As measured, RbSO2F (P21/m) has a = 7.175, b = 5.859, c = 4.842 Å (on the paper's own axes). Within GGA-PBEsol, RbSO2F (P21/m) (+1% biaxial strain in the (001) plane) is found to have a cell parameter a of 4.773 Å, a lattice parameter b of 5.988 Å, a unit-cell edge length c of 7.090 Å, a mass per unit volume of 2.888 g/cm^3, an average nearest-neighbor distance of 1.831 Å and a minimum distance from S to its nearest neighbors of 1.477 Å.
CdSb2Sn (R3m, No. 160) ((0001) plane strained biaxially by -3%) was studied in GGA-PBEsol, where its cell parameter a equals 4.484 Å, its unit-cell edge length c equals 22.89 Å, its mass per unit volume equals 5.934 g/cm^3, its average nearest-neighbor distance equals 2.756 Å, its minimum distance from Sb to its nearest neighbors equals 2.698 Å and its distance from antimony to the furthest atom in its first coordination sphere equals 2.871 Å.
Measurements on AlAs3Sr3 (Cmce) find a = 19.149, b = 6.565, c = 12.687 Å (200 K, diffraction, on the paper's own axes). Measurements on unstrained AlAs3Sr3 (orthorhombic) find a density of 4.29 g/cm³ (200 K, from X-ray cell). AlAs3Sr3 (Cmce, No. 64) (ε_[100] = -3%, uniaxial) was studied in r²SCAN, where its cell parameter a equals 18.64 Å, its lattice parameter b equals 6.672 Å, its unit-cell edge length c equals 12.79 Å, its mass per unit volume equals 4.299 g/cm^3, its average nearest-neighbor distance equals 2.740 Å and its minimum distance from Sr to its nearest neighbors equals 3.089 Å.
Hf2O8TiZr (Cmmm, No. 65) was studied in r²SCAN, where its cell parameter a equals 6.749 Å, its lattice parameter b equals 6.751 Å, its unit-cell edge length c equals 6.328 Å, its mass per unit volume equals 7.188 g/cm^3 and its average nearest-neighbor distance equals 2.021 Å.